Q: What does PBE0 give for M'-TaYO4?
A: The volume is 12.3 Å³/atom.
In the lab, it shows a volume of 12.25 Å³/atom (diffraction).

Task: estimate the PBE+D3 result for Zr5Ge3 (space group P63/mcm).
Answer: volume 19.3 Å³/atom

Task: estimate the r2SCAN+rVV10 result for B2 AgMg (space group Pm-3m).
Answer: volume 17.8 Å³/atom
In experiments on AgMg (Pm-3m), the volume is 16.85 Å³/atom (diffraction).

Task: estimate the PBE result for Ba3Tb2P4S16 (space group Pbcn).
Answer: volume 26.0 Å³/atom
In experiments on Ba3Tb2P4S16 (Pbcn), the volume is 24.74 Å³/atom (293 K, diffraction).

Q: What does BLYP give for ZnTm2BaO5 (space group Pnma)?
A: The volume is 14.2 Å³/atom.
As measured, it has a volume of 13.57 Å³/atom (diffraction).

Task: estimate the revPBE result for beta-RuP4 (space group P-1).
Answer: volume 16.0 Å³/atom
Experimentally, RuP4 (P-1) has a volume of 15.44 Å³/atom (diffraction).

Q: What does LAK give for double perovskite WNiBa2O6?
A: The volume is 13.6 Å³/atom.
As measured, it has a volume of 13.11 Å³/atom (diffraction).

Q: What does BLYP give for PbB4O7 (space group Pmn2_1)?
A: The volume is 9.1 Å³/atom.
When PbB4O7 (Pmn21) is measured, the volume is 8.58 Å³/atom (293 K, diffraction).

Task: estimate the revPBE result for CuRb2Cl4 (space group Cmce).
Answer: volume 33.5 Å³/atom
In experiments on CuRb2Cl4 (Cmce), the volume is 28.70 Å³/atom (diffraction).

Q: What does BEEF-vdW give for CoB (space group Pnma)?
A: The volume is 7.8 Å³/atom.
Experimentally, CoB (Pnma) has a volume of 7.86 Å³/atom (diffraction).

Q: What does AM05 give for Heusler GaTiNi2 (space group Fm-3m)?
A: The volume is 12.2 Å³/atom.
Experiment gives GaTiNi2 (Fm-3m) a volume of 12.71 Å³/atom (diffraction).

Task: estimate the OFR2 result for chalcopyrite-type ZnGeP2.
Answer: volume 19.7 Å³/atom
In experiments on it, the volume is 20.05 Å³/atom (diffraction).

Task: estimate the vdW-DF3-opt2 result for Rh3Sc (space group Pm-3m).
Answer: volume 14.8 Å³/atom
Measurements on it find a volume of 14.81 Å³/atom (diffraction).

Task: estimate the B3LYP result for C1b SnPtMn.
Answer: volume 21.3 Å³/atom
When it is measured, the volume is 20.48 Å³/atom (diffraction).

Task: estimate the HSE06 result for Tl2TeBr6 (space group P4/mnc).
Answer: volume 35.5 Å³/atom
In experiments on it, the volume is 33.10 Å³/atom (diffraction).

Q: What does PBE0 give for Be4B (space group P4/nmm)?
A: The volume is 7.8 Å³/atom.
Measurements on it find a volume of 8.00 Å³/atom (diffraction).